DFT results

| compound | space group | functional | mean atomic volume [Å3/atom] | experimental value |
|---|---|---|---|---|
| tetragonal BaPbTi<sub>2</sub>O<sub>6</sub> | I4mm | DFT (r2SCAN) | 13.0 | - |
| Mg2NiReO6 | R3 | r²SCAN+U+rVV10 | 10.3 | - |
| monoclinic CaGeO<sub>3</sub> | C2/c | r²SCANh | 13.3 | CaGeO3 (Pnma): volume = 10.32 Å³/atom (diffraction) |
| tetragonal NpTc<sub>2</sub>Si<sub>2</sub> | I4/mmm | DFT (r2SCAN) | 17.2 | - |
| orthorhombic NCl<sub>3</sub> | Cmc2<sub>1</sub> | r²SCAN+D4 | 24.2 | - |
| monoclinic Na<sub>3</sub>CeBiO<sub>5</sub> | C2/m | DFT (r2SCAN) | 14.6 | - |
| tetragonal Ca<sub>3</sub>Mn<sub>2</sub>P<sub>2</sub>F<sub>4</sub> | I4/mmm | DFT (r2SCAN) | 15.5 | - |
| V5Si3 | P63/mcm | DFT (PBE) | 13.2 | V5Si3 (I4/mcm): volume = 13.21 Å³/atom (diffraction) |
| orthorhombic Rb<sub>2</sub>MgPb<sub>4</sub> | Cmc2<sub>1</sub> | DFT (PBE) | 44.3 | - |
| L12 Co<sub>3</sub>Al | - | DFT (r2SCAN) | 11.5 | - |
| trigonal Sr<sub>3</sub>BiO<sub>3</sub>Br<sub>3</sub> | P31m | HSEsol | 28.9 | - |
| tetragonal Y<sub>2</sub>GeTe | I4<sub>1</sub>/amd | DFT (PBE) | 27.7 | - |
| monoclinic FrCuF<sub>3</sub> | C2/c | hybrid DFT (HSE06) | 20.2 | - |
| LiBaSb | P-6m2 | DFT (r2SCAN) | 32.3 | LiBaSb (P63/mmc): volume = 31.22 Å³/atom (293 K, diffraction) |
| D019 Ni<sub>3</sub>In | - | DFT (r2SCAN) | 12.7 | - |
| La2SnTe4 | I-42d | r²SCAN+rVV10 | 32.3 | - |